tetragonal YTa2B2C [I4/mmm, no. 139]
functional: r2SCAN
atomic volume: 14 Å³/atom

K3SbS3 [R3m]
functional: r2SCAN
atomic volume: 31 Å³/atom

A-site-ordered perovskite LuCu3Fe4O12
functional: PBE
atomic volume: 10 Å³/atom
experimental value: volume 9.74 Å³/atom (300 K, diffraction)

α-GaPO4 [P3121]
functional: HSE06
theoretical electronic band gap: 6.7 eV
experimental value: band gap 7.1 eV

beta-trilithium arsenate
functional: r2SCAN
atomic volume: 10 Å³/atom

K2TiS3 [Cmcm]
functional: r2SCAN
atomic volume: 27 Å³/atom

tetragonal HoAu4 [I4/m, no. 87]
functional: PBE
bulk modulus K: 117 GPa

rhombohedral EuAuGe [R32, no. 155]
functional: r2SCAN
E_form: -0.8 eV/atom

MgAl2S4 [I-4]
functional: r2SCAN
atomic volume: 22 Å³/atom
experimental value: MgAl2S4 (Pnma): volume 19.10 Å³/atom (diffraction)

tetragonal YPt2Ga2 [P4/nmm, no. 129]
functional: r2SCAN
E_form: -1.0 eV/atom

trigonal PoTe [P3221, no. 154]
functional: HSE06
theoretical electronic band gap: 0.4 eV

trigonal Gd2AsI2 [P-3m1, no. 164]
functional: r²SCAN+rVV10
remark: the magnetic order is undecided
total magnetic moment per atom: 0.0 μB/atom

monoclinic NdMnReO6 [Pc, no. 7]
functional: r²SCAN+U
density ρ: 6.73 g/cm³

RbBiP2O7 [Cm]
functional: r2SCAN
r2SCAN electronic dielectric constant: 2.86

LiTbMgHg4 [R3m]
functional: r2SCAN
density ρ: 10.73 g/cm³
decomposition energy ΔEd (compound minus competing phases): 78 meV atom⁻¹
total density of states (TDOS) at EF: 0.52 per eV per atom

monoclinic GdO3H4Cl [P21/m, no. 11]
functional: a learned potential, which relaxed it where DFT didn't
relaxed volume (MLIP only): 10.24 Å³/atom
formation energy ΔEf predicted by a machine-learned interatomic potential (MLIP) for its own relaxed structure: -1.918 eV/atom
MLIP E_hull (MLIP-relaxed structure): 12 meV atom⁻¹